Calculations on a (10-10)-oriented CoNiTe4 surface (space group P-3m1, no. 164) (6.6 Å thick layer) with DFT-PBE yield a calculated band-gap energy of 0.00 eV. With DFT-PBEsol, we obtain for In5As2Sb3 (space group R3m, no. 160) an arithmetic mean of the Voigt and Reuss shear moduli of 21.21 GPa, a Hill-averaged Young's modulus of 55.24 GPa, an elastic constant C11 of 78.31 GPa, an elastic constant C12 of 33.33 GPa, an elastic constant C13 of 27.74 GPa and an elastic constant C33 of 84.95 GPa. With DFT-PBE, we obtain for Te substituting for Br in a sheet of Ge2PBr (12.5% Te) a thickness between the outermost atoms of 8.732 Å, an average bond length at the dopant site (2 nearest neighbors) of 2.668 Å and a per-atom area change ΔA/A0 of 1.374 %. With DFT-PBE, we obtain for the neutral Cs_i defect in CsGaS2-mC16 (space group C2/c, no. 15) (relative to the pure elements, supercell of 32 atoms) a ΔEf of 1.05 eV. Calculations on the neutral Se_S defect in SnZnSSe (space group R3m, no. 160) (relative to the pure elements, supercell of 28 atoms) with rev-vdW-DF2 yield a ΔEf of 0.38 eV. With DFT (LDA), we obtain for the (110) surface of zinc-blende GaP (space group F-43m) (9.6 Å film) (remark: doubtful: it includes the strain energy of another functional's geometry) an E_surf of 1.01 J/m². In experiments on it, the surface energy is 1.9 J/m² (zinc-blende, (110) face). Calculations on a (100)-oriented HfTiN2 surface (space group P4/nmm, no. 129) (7.8 Å thick layer) with SCAN yield a DOS within ~0.2 eV of EF of 0.518 states/eV per atom. Calculations on the Ag_Pd defect (site 2 of 3) in Y3Pd4 (space group R-3, no. 148) (site fraction 1/16) with DFT-r2SCAN yield a DOS within ~0.4 eV of EF of 0.526 states/eV per atom. With DFT-r2SCAN, we obtain for a (11-20)-oriented GeSiCSn surface (space group R3m, no. 160) (5.7 Å thick layer) an E_surf of 1.31 J/m². Calculations on a (110)-oriented potassium chloride surface (8.8 Å thick layer) with DFT-PBEsol yield a conduction band minimum below the vacuum level of 1.39 eV. In the lab, KCl (Fm-3m) shows an electron affinity of 0.4 eV. Calculations on Al substituting for Cd (next to 3 Se and 1 Te) in Cd2SeTe (space group R3m) (1 in 14) with DFT-PBE yield a cell length a of 4.536 Å, a c of 22.10 Å, an average bond length at the dopant site (4 nearest neighbors) of 2.543 Å and an atomic volume change ΔΩ/Ω0 of -0.309 %. Calculations on the neutral C_i defect in HfZr3CN3 (space group R3m, no. 160) (relative to the pure elements, supercell of 32 atoms) with MACE-MPA-0 (machine-learned potential) yield a ΔEf of 4.19 eV. With DFT (LDA), we obtain for a sheet of SiP (space group C2/m) (1 layer) a conduction band minimum below the vacuum level of 4.21 eV. Calculations on a (11-20)-oriented CuPt-ordered GaAlAs2 surface (6.0 Å thick layer) with DFT-PBE yield a conduction band minimum below the vacuum level of 4.92 eV. With DFT-PBEsol, we obtain for NaLi7HfO6 (space group P1, no. 1) a mean bond length at the Na site for 4-fold coordination of 2.204 Å. Calculations on a (110)-oriented AgCuAl2 surface (space group Pmmm, no. 47) (8.2 Å thick layer) with DFT (LDA) yield a DOS within ~0.2 eV of EF of 0.338 states/eV per atom. Calculations on a (010)-oriented TlBiCl4 surface (space group Cmmm, no. 65) (20.2 Å thick layer) with DFT-PBEsol yield a conduction band minimum below the vacuum level of 4.85 eV. Calculations on a vanadium substitutional on zirconium (next to 5 C and 1 N) in TiZrCN (space group P4mm, no. 99) (dopant: V, 12.5%) with revTPSS yield a DOS within ~0.4 eV of EF of 0.292 states/eV per atom. Calculations on the (010) surface of CuSn4 (space group Ccce) (6.0 Å film) with DFT-r2SCAN yield a DOS within ~0.2 eV of EF of 0.494 states/eV per atom. Calculations on the (110) surface of rock-salt NaBr (space group Fm-3m) (12.5 Å film) with HSE06@PBE yield a conduction band minimum below the vacuum level of 2.03 eV. In the lab, NaBr (Fm-3m) shows an electron affinity of 0.4 eV (experimental parameter quoted from the review by Poole et al.). Calculations on a sheet of niobium diselenide (space group P63/mmc, no. 194) (2-layer slab) with DFT-PBEsol yield a DOS within ~0.2 eV of EF of 0.886 states/eV per atom. With DFT-r2SCAN, we obtain for Ga2PN (space group P-4m2, no. 115) a mixing energy relative to GaN and GaP in the F-43m structure of 257.6 meV atom⁻¹. Calculations on a (100)-oriented SrBiO2Cl surface (space group Cmcm, no. 63) (11.4 Å thick layer) with DFT-r2SCAN yield an E_vac − E_VBM of 6.15 eV. Calculations on a (100)-oriented TiNbO4 surface (space group P-421m, no. 113) (9.5 Å thick layer) with DFT-r2SCAN yield an E_vac − E_VBM of 4.87 eV. Calculations on the Hf_Ti defect in Ti2Nb3N5 (space group P-6m2, no. 187) (dopant: Hf, 16.7%) with DFT-PBE yield a DOS within ~0.4 eV of EF of 0.424 states/eV per atom. Calculations on the Nb_V defect in TiVGe4 (space group F222, no. 22) (site fraction 1/6) with MACE-MPA-0 (machine-learned potential) yield a ΔE_sub of -0.64 eV. With r2SCAN+D3(BJ), we obtain for a sheet of PbHgTe2 (space group R3m, no. 160) (3-layer slab) a mean distance to the closest neighbouring atom of 2.890 Å, a thickness between the outermost atoms of 22.35 Å and an average layer spacing d_avg of 8.503 Å. With PET-OMat-S+D3(BJ) (machine-learned potential), we obtain for the P_S defect (next to 1 Cd and 3 Mg) in Cd2MgS3 (space group P3m1, no. 156) (site fraction 1/12) a ΔE_sub of 3.08 eV. Calculations on a (11-20)-oriented nickel disilicide surface (space group P-3m1, no. 164) (5.7 Å thick layer) with DFT-PBE (remark: doubtful) yield a DOS within ~0.2 eV of EF of 0.293 states/eV per atom. Calculations on a sheet of 3R-molybdenum disulfide (layer count 1) with rev-vdW-DF2 (remark: doubtful) yield a harmonic mean of the directional hole effective masses of 0.570 m_0. Calculations on the (110) surface of B2 MgY (space group Pm-3m) (8.1 Å film) with DFT-PBEsol yield a calculated band-gap energy of 0.00 eV. With HSEsol, we obtain for a (100)-oriented Cd2ZnS3 surface (space group I-4m2, no. 119) (8.1 Å thick layer) an E_vac − E_VBM of 6.67 eV.